First-principles data

At the r²SCAN+rVV10 level, C$_4$H$_{11}$AuBIN$_2$ (P$\bar{1}$) shows a cell volume per atom of 11 A^3/atom. Measurements on C4H11AuBIN2 (P-1) find a volume of 11.97 Å³/atom (120 K, diffraction).
According to r²SCAN+U, CuIrTeO6 (C2/c) has a cell volume per atom of 11 A^3/atom.